First-principles data

| Crystal | Symmetry | Case | expt. | Theory | Remark | Result |
|---|---|---|---|---|---|---|
| GaAlNAs | P3m1 | on the lattice of GaAlNP | - | DFT (PBEsol) | - | mean distance to the nearest neighbour 2.022 Å; mean distance from the As site to its 4 nearest neighbours 2.325 Å |
| 1T-SnSe₂ | No. 164 | at a pressure of 4 GPa | - | PBE+D3(BJ) | without LO-TO splitting | top optical phonon 243 cm-1 |
| CaBe2Ge2-type LaIr₂Si₂ | - | uniaxially strained by +1% along [001] | unstrained LaIr2Si2 (P4/nmm): band gap 0 eV (a metal, no gap) | optB88-vdW | - | computed band gap 0.00 eV |
| K₂AuAs | No. 63 | (001) in-plane biaxial strain of -1% | - | DFT (PBEsol) | - | lattice constant a 9.815 Å; lattice constant b 7.471 Å; lattice constant c 6.216 Å; density 5.102 g/cm³; mean distance to the nearest neighbour 2.900 Å; shortest distance from Au to its first shell of neighbours 2.490 Å |